## GaBAsSb in Pmm2
r2SCAN results
remark: doubtful
density of states within about 0.2 eV of the Fermi energy: 0.032 states/eV per atom

## BaTeSe in Fmmm
vdW-DF results
orientationally averaged effective hole mass (harmonic average): 0.510 m₀

## Sb2AsPO10 in C2, uniaxial strain ε = +0.75% along [001]
PET-OMAD-S (machine-learned potential) results
strain energy per atom: 0.486 meV atom⁻¹
σ (uniaxial, tension positive): 1.575 GPa

## ZrZn2GeO6 in R3
PBEsol results
formation energy per atom: -2.14 eV per atom

## LiCH3S3 in Pna21
r2SCAN+D3(BJ) results
theoretical smallest direct gap: 2.779 eV

## Al2Hf4CN in P-3m1, +1% equibiaxial strain in (0001)
PBEsol results
ε_⊥ (normal to the (0001) plane): -0.789 %

## NiSi in Pmmn
r2SCAN results
density of states at the Fermi energy: 0.248 states/eV per atom
average electron speed at the Fermi level: 5.928 10⁵ m/s
energy relative to the Pnma phase: 61.23 meV atom⁻¹

## Bi2MnCa in P4/nmm
LDA results
magnetic moment per atom: 0.00 Bohr magnetons per atom

## MoTaSSe3 in P3m1, -1% equibiaxial strain in (0001)
LDA results
density of states within about 0.2 eV of the Fermi energy: 0.445 states/eV per atom

## W2Sn2S7Se in P3m1
LDA results
remark: doubtful: it includes the strain energy of another functional's geometry
formation energy per atom: -0.49 eV per atom

## TlCoCr2 in Fm-3m
PBE results
calculated density: 9.574 g/cc
avg. NN distance r_NN: 2.745 angstrom
lattice parameter a: 6.340 angstrom
Tl-site bond length averaged over the 8 nearest neighbours: 2.745 angstrom

## alpha-V2O5 in Pmmn, +0.5% equibiaxial strain in (100)
PBE0 results
theoretical E_g: 4.13 eV
measured: unstrained V2O5 (orthorhombic Pmmn): optical gap 2.11 eV (powder, 300 K, UV-vis diffuse reflectance)